Simulation summary

Q: What does optB88-vdW give for SnTaTi2 [P42/mmc] (+1% biaxial strain in the (001) plane)?
A: The near-Fermi-level density of states (DOS, window half-width ≈ 0.2 eV) is 1.676 states/eV per atom.

Task: estimate the r2SCAN result for CdPtIr5La2 [Cm] (at 5 GPa).
Answer: near-Fermi-level density of states (DOS, window half-width ≈ 0.2 eV) 0.823 states/eV per atom

Q: What does r2SCAN give for MoNb3N2 [P3m1]?
A: The near-Fermi-level density of states (DOS, window half-width ≈ 0.2 eV) is 0.512 states/eV per atom, the shear modulus (VRH average) is 103.2 GPa, the E_Hill is 272.2 GPa, the elastic constant C11 is 396.9 GPa, the elastic constant C12 is 113.4 GPa and the elastic constant C13 is 209.7 GPa.

Task: estimate the PBEsol result for BiY4Sb3 [Cmmm] (at 4 GPa).
Answer: near-Fermi-level density of states (DOS, window half-width ≈ 0.2 eV) 0.152 states/eV per atom

Q: What does PBEsol give for tetragonal La2CoO4 [I4/mmm]?
A: The near-Fermi-level density of states (DOS, window half-width ≈ 0.2 eV) is 0.394 states/eV per atom, the spin polarisation in the vicinity of the Fermi level is -69.33 % and the maximum spin magnetic moment on a single atom is 1.412 μ_B.
Experiment gives La2CoO4 (phase not stated) an ordered moment of 2.9 μB (single crystal, for Co, same in both magnetic phases, not corrected for zero-point reduction, neutron diffraction).

Task: estimate the PBEsol result for AlSb [Cmcm].
Answer: near-Fermi-level density of states (DOS, window half-width ≈ 0.2 eV) 0.342 states/eV per atom, average Fermi velocity 8.598 10⁵ m/s, shear modulus (VRH average) 30.09 GPa, E_Hill 76.83 GPa, relative energy vs. the Pa-3 polymorph 33.35 meV/atom and VRH Poisson's ratio 0.277
In the lab, AlSb (F-43m) shows a shear modulus of 31.9 GPa and a Poisson's ratio of 0.268 (isotropic average of measured elastic constants). In the lab, AlSb (zincblende, F-43m) shows a Young's modulus of 79.4 GPa (isotropic polycrystal average).

Task: estimate the r2SCAN result for Cu3AgCo2 [P4/mmm] (on the lattice of Pt2AgCu3).
Answer: near-Fermi-level density of states (DOS, window half-width ≈ 0.2 eV) 0.462 states/eV per atom, spin polarisation in the vicinity of the Fermi level -35.98 % and maximum spin magnetic moment on a single atom 1.934 μ_B

Task: estimate the PBEsol+D3(BJ) result for In3Sn5 [Pmmm].
Answer: near-Fermi-level density of states (DOS, window half-width ≈ 0.2 eV) 0.483 states/eV per atom

Task: estimate the LDA (VWN) result for Ir2MnGe [Fm-3m].
Answer: near-Fermi-level density of states (DOS, window half-width ≈ 0.2 eV) 0.806 states/eV per atom, average Fermi velocity 2.764 10⁵ m/s, spin polarisation in the vicinity of the Fermi level -15.96 % and maximum spin magnetic moment on a single atom 3.541 μ_B

Task: estimate the PBEsol result for Nb4TiTaGe4 [P4/m] (+2.25% biaxial strain in the (110) plane).
Answer: near-Fermi-level density of states (DOS, window half-width ≈ 0.2 eV) 0.567 states/eV per atom, strain energy Es 16.50 meV/atom and mean biaxial stress (tension positive) 7.137 GPa

Task: estimate the LAK result for In2Ca [P63/mmc].
Answer: near-Fermi-level density of states (DOS, window half-width ≈ 0.2 eV) 0.118 states/eV per atom

Q: What does HSE06 give for CoB [I41/amd] (-0.5% biaxial strain in the (001) plane)?
A: The near-Fermi-level density of states (DOS, window half-width ≈ 0.2 eV) is 0.273 states/eV per atom, the strain energy Es is 0.739 meV/atom and the mean biaxial stress (tension positive) is -3.099 GPa.

Q: What does optB88-vdW give for SnCd3SeTe3 [R3m]?
A: The near-Fermi-level density of states (DOS, window half-width ≈ 0.2 eV) is 0.214 states/eV per atom.

Q: What does r2SCAN give for NiCoCr4B4 [Pmmm] (-2% biaxial strain in the (100) plane)?
A: The near-Fermi-level density of states (DOS, window half-width ≈ 0.2 eV) is 0.643 states/eV per atom, the strain energy Es is 10.53 meV/atom and the mean biaxial stress (tension positive) is -9.990 GPa.

Q: What does PBEsol give for InCuCo4 [F-43m] (spins parallel)?
A: The near-Fermi-level density of states (DOS, window half-width ≈ 0.2 eV) is 1.321 states/eV per atom, the spin polarisation in the vicinity of the Fermi level is -68.73 % and the maximum spin magnetic moment on a single atom is 1.570 μ_B.

Q: What does r²SCAN+SOC give for Ni8MoV [P4/m] (+0.8% uniaxial strain along [100])?
A: The near-Fermi-level density of states (DOS, window half-width ≈ 0.2 eV) is 1.098 states/eV per atom.

Task: estimate the HSE06 result for CoFe4Ni3 [C2].
Answer: near-Fermi-level density of states (DOS, window half-width ≈ 0.2 eV) 0.330 states/eV per atom, spin polarisation in the vicinity of the Fermi level -37.17 % and maximum spin magnetic moment on a single atom 3.263 μ_B

Task: estimate the PBEsol result for In4GaAs3Bi2 [Imm2].
Answer: near-Fermi-level density of states (DOS, window half-width ≈ 0.2 eV) 0.468 states/eV per atom

Task: estimate the HSE06 result for Hg2Sn2S3Te [P4mm].
Answer: near-Fermi-level density of states (DOS, window half-width ≈ 0.2 eV) 0.230 states/eV per atom

Q: What does PBEsol give for Cs2CrClBr5 [I4mm] (+1.2% biaxial strain in the (001) plane)?
A: The near-Fermi-level density of states (DOS, window half-width ≈ 0.2 eV) is 1.077 states/eV per atom, the spin polarisation in the vicinity of the Fermi level is 73.80 %, the maximum spin magnetic moment on a single atom is 2.094 μ_B, the strain energy Es is 0.467 meV/atom and the mean biaxial stress (tension positive) is 0.121 GPa.

Task: estimate the vdW-DF-cx result for GaFeMn6C2 [Fm-3m].
Answer: near-Fermi-level density of states (DOS, window half-width ≈ 0.2 eV) 0.992 states/eV per atom, spin polarisation in the vicinity of the Fermi level 13.28 % and maximum spin magnetic moment on a single atom 3.076 μ_B

Q: What does MS-B86bl give for TiW2Al2 [P4/mbm]?
A: The near-Fermi-level density of states (DOS, window half-width ≈ 0.2 eV) is 0.365 states/eV per atom.

Q: What does r2SCAN give for VZr4B3N2 [R-3m]?
A: The near-Fermi-level density of states (DOS, window half-width ≈ 0.2 eV) is 0.239 states/eV per atom.

Task: estimate the LDA result for NiMo8 [I4/mmm] (on the lattice of V8Ni).
Answer: near-Fermi-level density of states (DOS, window half-width ≈ 0.2 eV) 0.937 states/eV per atom

Task: estimate the r²SCAN+rVV10 result for BiCu [Pmma].
Answer: near-Fermi-level density of states (DOS, window half-width ≈ 0.2 eV) 0.306 states/eV per atom

Task: estimate the vdW-DF2 result for BiInCu3Ni [P3m1].
Answer: near-Fermi-level density of states (DOS, window half-width ≈ 0.2 eV) 0.418 states/eV per atom

Task: estimate the LDA result for RuSc4 [I4/m] (on the lattice of Sc4Co).
Answer: near-Fermi-level density of states (DOS, window half-width ≈ 0.2 eV) 1.111 states/eV per atom

Task: estimate the LDA result for CoIr4Ru3 [Amm2].
Answer: near-Fermi-level density of states (DOS, window half-width ≈ 0.2 eV) 1.078 states/eV per atom

Task: estimate the optB88-vdW result for Pt5Mo3 [Pmm2].
Answer: near-Fermi-level density of states (DOS, window half-width ≈ 0.2 eV) 0.890 states/eV per atom

Task: estimate the optB88-vdW result for PdAg2Sn4 [C2/m].
Answer: near-Fermi-level density of states (DOS, window half-width ≈ 0.2 eV) 0.386 states/eV per atom

Task: estimate the MS0 result for InCsTe [Cmcm].
Answer: near-Fermi-level density of states (DOS, window half-width ≈ 0.2 eV) 0.090 states/eV per atom

Q: What does PBEsol give for ZnCuAgY3Al3 [P-6]?
A: The near-Fermi-level density of states (DOS, window half-width ≈ 0.2 eV) is 0.532 states/eV per atom.